Computed values

formula, symmetry, case, functional, remark, result, observed
BaSrPdAg, C2, -, vdW-DF, -, volume 33 Å³ per atom, -
intermetallic VRuGa, I4mm, "(110) facet, 10.6 Å film", r²SCAN, -, mean distance to the nearest neighbour 2.484 Å; distance between the film's outermost nuclei 9.150 Å; shortest distance between two atoms 2.389 Å, -
intermetallic TiTa₄Mn₅, P4/mmm, "(110) facet, 6.4 Å film", r²SCAN, doubtful, surface energy 2.7 J/m², -
intermetallic MgSc₂Ir, P4/mmm, -, rev-vdW-DF2, doubtful, mean Fermi velocity 3.816 10⁵ m/s, -
Al₃P₂Sb, P3m1, "S_{P} (site 1 of 2), 1 in 18", r²SCAN, -, lattice constant a 4.032 Å; lattice constant c 9.900 Å; mean distance from the doped site to its 4 nearest neighbours 2.497 Å; change in volume per atom -0.233 %, -
GaIn₃PSb₃, P1, -, r²SCAN, -, calculated gap between filled and empty levels 0.094 eV, -
BaZnO2, Pnma, "N substituting for O (3-fold site), 1 in 16", DSH, -, calculated gap between filled and empty levels 3.462 eV; net spin moment of the cell 1 μB; largest spin moment on one atom 0.687 μB, -
scandium sulfide (Sc₆S₅), C2/m, "(110) facet, 10.3 Å film", PBEsol, -, surface energy 1.3 J/m², -
intermetallic Au₂Al, Cmc2₁, "(010) facet, 13.3 Å film", HSE06, -, calculated band gap 0.0 eV, "bulk Au2Al (phase not stated): band gap = 0 eV (metallic, no gap)"
barium strontium iron oxide (BaSr₂Fe₂O₆), I4/mmm, "(101) facet, 3.8 Å film", PBEsol, not the ground state, electron affinity 3.2 eV, -
intermetallic Ba₂Ag, Pnma, "(010) facet, 9.5 Å film", r²SCAN, -, mean distance to the nearest neighbour 3.208 Å; distance between the film's outermost nuclei 7.476 Å; shortest distance between two atoms 2.864 Å, -
Al₂In₃AsSb₄, I4̄m2, "(100) facet, 8.9 Å film", HSE06, -, calculated smallest direct gap 1.069 eV, -
lanthanum copper gold germanide (LaCuAuGe₂), I4̄m2, "Au_{La}[0], 25-atom cell", r²SCAN, -, mean outward shift of the defect site's first shell of neighbours 0.000 Å; largest shift of a host atom 0.338 Å, -
ZnSnPAs, I212121, "Pb substituting for Sn, 10% Pb", HSE06, -, calculated widest gap near the Fermi level 0.997 eV; calculated gap between filled and empty levels 0.997 eV, -
tetragonal KN₃, -, -, LDA, -, elastic constant C44 14.52 GPa; Poisson's ratio (Hill average) 0.291; longitudinal speed of sound in a polycrystal 5.029 km/s; transverse speed of sound in a polycrystal 2.729 km/s; elastic Debye temperature 370.4 K, C44 = 8.8 GPa (ultrasonic)
Sn5Se5S, C2/m, "(010) surface, 8.7 Å film", PBEsol, -, work function 4.7 eV, -